We ran r2SCAN+rVV10 on Li8NpTe6 (R-3) and found that its ab-plane effective electron mass is 7.7 m₀ and its electron effective mass along c is 8.2 m₀.
We ran DFT-r2SCAN on La2Ir4ZnSi3 (P-4m2) and found that its ε2^inter(0.5 eV) is 38, its ε2^inter(0.75 eV) is 28, its ε2^inter(1 eV) is 27, its ε2^inter(1.25 eV) is 22, its ε2^inter(1.5 eV) is 24 and its ε2^inter(2 eV) is 20.
We ran DFT-r2SCAN on Hf2PtP (P21/m) and found that its formation enthalpy is -1.22 eV atom⁻¹.
We ran r2SCAN+rVV10 on Tl5I6 (C2/m) and found that its mean Tl Bader volume is 31.5 Å3 and its mean I Bader volume is 49.7 Å3.
We ran DFT-r2SCAN on Hf6IrAs2 (P-62m) and found that its shear modulus is 81.1 GPa, its E-modulus is 206 GPa, its Poisson's ratio ν is 0.27, its ρ is 13.5 g cm⁻³, its inverse volume compressibility is 149 GPa and its A^U is 0.20.
When Tl3UBr2Cl6 (C2/m) is calculated with DFT-HSE06, the calculated minimum direct band gap is 1.52 eV.
When RbLu(NH2)4 (C2/c) is calculated with DFT-HSE06, the calculated minimum direct band gap is 3.99 eV and the calculated band gap in the presence of spin-orbit coupling is 3.95 eV.
When 2H-barium manganese trioxide (P63/mmc) is calculated with r2SCAN+U, the maximum spin moment within an atomic sphere is 2.54 Bohr magnetons and the energy of the lowest competing magnetic order relative to the lowest altermagnetic order is -1.3 meV per magnetic atom. When BaMnO3 (P63/mmc) is measured, the ordered moment is 1.31 μB (for Mn, 1.7 K, neutron powder diffraction).
When Sn2(OH)2Cl6·5H2O (C2/c) is calculated with r2SCAN+rVV10, the hole effective mass at 2 degrees from the direction perpendicular to the bc plane is 3.8 m₀, the hole effective mass along the b axis is 12 m₀ and the hole effective mass mh* at 2° from [001] is 37 m₀.
We ran DFT-HSE06 on C17H13F3O2S (P-1) and found that its calculated energy band gap is 3.50 eV.
We ran DFT-r2SCAN on Y3Co2Si3 (Cmcm) and found that its magnetic moment is 0.00 Bohr magnetons per atom.
When Ag2Au8Al (C2/m) is calculated with DFT-r2SCAN, the PDOS(EF) of silver 4d orbitals per eV per atom of Ag is 0.049, the PDOS(EF) of gold 5d orbitals per eV per atom of Au is 0.080 and the PDOS(EF) of aluminum 3p orbitals per eV per atom of Al is 0.38.